DFT results

At the GFN1-xTB (tight binding) level, 2H-molybdenum(IV) selenide (at 1 gigapascals) (remark: doubtful: it relaxed to a cell whose proportions differ from the given one's by over 8%) shows a VRH shear modulus G of 24.17 GPa, an E_VRH of 62.44 GPa, a C11 of 131.5 GPa, a C12 of 31.00 GPa and a C13 of 12.18 GPa. When MoSe2 (P63/mmc) at ambient pressure is measured, the C11 is 191 GPa (single crystal, micro-Brillouin light scattering) and the C12 is 49 GPa (single crystal, micro-Brillouin light scattering).
At the DFT (LDA) level, orthorhombic Pd2NiCd (space group #25) (collinear AFM, moments changing sign from one (010) plane to the next) shows a cell volume per atom of 14.1 Å³/atom.
At the PBE+D3(BJ) level, GaAlAsSb (space group P3m1) (+2% biaxial strain in the (0001) plane) shows a cell volume per atom of 26.5 Å³/atom.
At the DFT-PBE level, tetragonal Sn2GeC (space group #115) (at 6 gigapascals) shows a theoretical band gap Eg of 0.00 eV.
At the DFT-PBE level, orthorhombic Ru3Ir (space group #25) ((001) biaxial strain, ε = +4.5%) (remark: doubtful) shows a mean magnitude of the group velocity on the Fermi surface of 4.834 10⁵ m/s.
At the HSEsol level, InGaZnO4 (space group R3m) (+2% biaxial strain in the (0001) plane, other dimensions held) shows a theoretical band gap Eg of 2.72 eV. In experiments on unstrained InGaZnO4 (R-3m), the band gap is 3.27 eV (powder, optical gap).
According to HSE03, rhombohedral Mg2HfSiO6 (space group #146) has a theoretical lowest direct band-gap energy E_dir of 6.518 eV.
According to DFT (LDA), hexagonal Mn2SbBi (space group #187) has a D(E) averaged from about 0.2 eV below to about 0.2 eV above EF of 0.520 states/eV per atom, a mean magnitude of the group velocity on the Fermi surface of 4.957 10⁵ m/s, an electron spin polarization in an energy window around EF of -5.13 % and a largest atomic spin magnetic moment of 3.818 Bohr magnetons.
At the DFT-PBEsol level, rhombohedral manganous oxide (space group #166) shows a theoretical density of 5.662 g/cm^3, a mean nearest-neighbor separation of 2.184 Å, a cell length a of 3.146 Å, a unit cell dimension c of 7.284 Å and an average O-site bond length (6 nearest neighbors) of 2.184 Å. In the lab, MnO (R-3m) shows a = 4.45 Å (NaCl type, rhombohedrally distorted). In the lab, MnO (rock salt, Fm-3m) shows a density of 5.365 g/cm³ (298 K, X-ray).
According to DFT-PBE, CrMnPt2Cd2 (space group R3m) (remark: not the ground state) has a net magnetization of 1.42 μB per atom.
At the DFT-PBE level, L12 YIn3 shows a compression modulus of 54 GPa.
At the PBE+D3(BJ) level, orthorhombic MoAsI (space group #62) (at 6 gigapascals) shows a cell length a of 6.187 Å, a unit-cell parameter b of 3.336 Å, a unit cell dimension c of 11.92 Å, a theoretical density of 8.043 g/cm^3, a mean nearest-neighbor separation of 2.602 Å and a minimum distance from Mo to its nearest neighbors of 2.553 Å.
According to r2SCAN+D3(BJ)-ATM, Cd4S3Se (space group P3m1) has a min. optical phonon freq. at Γ (imag. as negative) of 29.32 cm⁻¹.
At the DFT-PBE level, rhombohedral BaAl2SnO6 (space group #155) (at 6 gigapascals) shows a relative volume change of -3.880 %.
According to PET-MAD-S 1.6 (machine-learned potential), trigonal GaBPAs (space group #156) has a C44 of 60.90 GPa, a Poisson's ratio νH in the Hill approximation of 0.215, a Vickers hardness HV from an empirical formula of 10.34 GPa, an isotropic aggregate VP of 6.401 km s⁻¹, a vt (polycrystal) of 3.855 km s⁻¹ and a Debye temperature from elastic constants of 495.6 K.
According to PET-OMat-S (machine-learned potential), tetragonal FeMnNi (space group #107) (remark: not the ground state) has a C44 of 100.3 GPa, a Poisson's ratio νH in the Hill approximation of 0.228, an isotropic aggregate VP of 4.784 km s⁻¹, a vt (polycrystal) of 2.838 km s⁻¹ and a Debye temperature from elastic constants of 416.8 K.
At the DFT-PBEsol level, rhombohedral NiAl6 (space group #166) ((0001) biaxial strain, ε = -3.6%) shows a cell length a of 2.714 Å, a unit cell dimension c of 47.28 Å, a theoretical density of 3.645 g/cm^3, a mean nearest-neighbor separation of 2.602 Å, a minimum distance from Al to its nearest neighbors of 2.453 Å and a longest Al bond length in the first coordination shell of 2.881 Å.
According to rigid-ion Morse (force field), orthorhombic perovskite barium metatitanate (uniaxial strain ε = -1.5% along [001]) (remark: doubtful) has an E_strain of 2.166 meV/atom and a uniaxial stress σ (positive in tension) of -3.664 GPa.
According to PBE+D3(BJ), trigonal Pt2SSe3 (space group #164) (ordering with P-3m1 symmetry, 12% of pairs unlike) has a theoretical density of 9.555 g/cm^3, a mean nearest-neighbor separation of 2.494 Å, a cell length a of 3.722 Å and a unit cell dimension c of 19.10 Å.
At the GW (G0W0 from PBE) level, titanium(IV) oxide-II shows a theoretical lowest direct band-gap energy E_dir of 4.188 eV. In the lab, TiO2 (anatase, I41/amd) shows a smallest direct gap of 3.5 eV.
According to PET-OMAD-S (machine-learned potential), monoclinic GaAl2N3 (space group #8) ((010) biaxial strain, ε = +1.5%) has an E_strain of 5.676 meV/atom and a mean in-plane normal stress in the tension-positive convention of 5.598 GPa.
According to DFT-PBE, monoclinic HfTi3O8 (space group #8) (at 5 gigapascals) has a hole effective mass (harmonic mean over directions) of 1.379 m₀.
According to DFT-PBEsol, rhombohedral SnHgS2 (space group #166) has a theoretical density of 7.309 g/cm^3, a mean nearest-neighbor separation of 2.791 Å, a cell length a of 3.985 Å, a unit cell dimension c of 19.00 Å and an average Hg-site bond length (6 nearest neighbors) of 2.790 Å.
At the DFT-r2SCAN level, orthorhombic YSc4InN6 (space group #38) shows a cell volume per atom of 14.3 Å³/atom.